{"compound": "orthorhombic Ba2SiO4", "method": "r²SCAN", "atomic volume [Å³ per atom]": 16.0, "experimental value": "volume = 15.84 Å³/atom (diffraction)"}
{"compound": "hexagonal ScAgGa", "space_group": "P-6m2", "system": "uniaxially strained by -0.75% along [1-100]", "method": "HISS", "mean density of states in a window of roughly ±0.2 eV centred on E_F [states/eV per atom]": 0.372, "average electron speed at the Fermi level [10⁵ m/s]": 6.749, "energy relative to the unstrained structure [meV/atom]": 0.487, "σ (uniaxial, tension positive) [GPa]": -1.333}
{"compound": "tetragonal ordered ZrIn0.5Al0.5", "space_group": "P4/mmm", "method": "WC", "mean density of states in a window of roughly ±0.4 eV centred on E_F [states/eV per atom]": 0.677}
{"compound": "tetragonal LaAuPdGe2", "space_group": "I-4m2", "method": "MACE-MPA-0 (machine-learned potential)", "shear modulus (VRH average) [GPa]": 31.93, "Hill-averaged Young's modulus [GPa]": 85.67, "C11 [GPa]": 134.5, "C12 [GPa]": 48.35, "C13 [GPa]": 81.00, "C33 [GPa]": 128.0}
{"compound": "hexagonal HfRuC", "space_group": "P-62m", "method": "GGA-PBEsol", "bulk modulus B_0 [GPa]": 278}
{"compound": "cubic YAuZnIn", "space_group": "F-43m", "method": "GGA-PBEsol", "atomic volume [Å³ per atom]": 19.8}
{"compound": "trigonal BaTiV2O8", "space_group": "P-3m1", "method": "r²SCAN", "conduction-band effective mass [m_0]": 1.09}
{"compound": "orthorhombic La3As2Te", "space_group": "Immm", "method": "r²SCAN", "mean density of states in a window of roughly ±0.2 eV centred on E_F [states/eV per atom]": 0.326}
{"compound": "ScGaAlN3", "space_group": "I4mm", "method": "GGA-PBEsol", "C13 [GPa]": 159.7, "C33 [GPa]": 374.5, "C44 [GPa]": 194.9, "Poisson's ratio (Voigt–Reuss–Hill average)": 0.217, "polycrystalline longitudinal elastic wave velocity v_l [km s⁻¹]": 9.095, "isotropic aggregate V_S [km s⁻¹]": 5.470}
{"compound": "cubic Ti3AlN4", "space_group": "Pm-3m", "method": "r²SCAN", "polycrystalline longitudinal elastic wave velocity v_l [km s⁻¹]": 10.47, "isotropic aggregate V_S [km s⁻¹]": 6.305, "elastic-constant Debye temperature T_D [K]": 987.0}
{"compound": "tetragonal InO", "space_group": "I4/mmm", "method": "GLLB-SC", "calculated E_g [eV]": 1.57}
{"compound": "cubic ordered Mg0.75Zn1.25Ge", "space_group": "P-43m", "method": "WC", "remark": "doubtful: the cell and its end members may not have kept one structure", "energy of mixing ΔE_mix (reference states: Mg2Ge and Zn2Ge, both in space group Fm-3m) [meV/atom]": -9.686}
{"compound": "tetragonal CuGa2AsTe2", "space_group": "I-4m2", "method": "PET-OMat-S (machine-learned potential)", "atomic volume [Å³ per atom]": 26.7}
{"compound": "rhombohedral Pb3CdS2Se2", "space_group": "R3m", "method": "GGA-PBEsol", "min. optical phonon freq. at Γ (imag. as negative) [cm^-1]": 40.62, "mean phonon thermal conductivity κ_ph at a temperature of 300 K [W/(m K)]": 0.921, "lattice contribution to the c-axis thermal conductivity at 300 K [W/(m K)]": 0.979, "mean phonon thermal conductivity κ_ph at 300 K, excluding phonon-isotope scattering [W/(m K)]": 0.921}
{"compound": "rhombohedral Sn4MgSe2Te3", "space_group": "R3m", "system": "constrained to the Pb4MgSe2Te3 lattice", "method": "HISS", "calculated smallest valence-to-conduction band gap at the same k-point [eV]": 0.619}
{"compound": "tetragonal Si7C", "space_group": "P-4m2", "system": "(110) biaxial strain, ε = -2.4%", "method": "DFT-LDA", "atomic volume [Å³ per atom]": 16.4}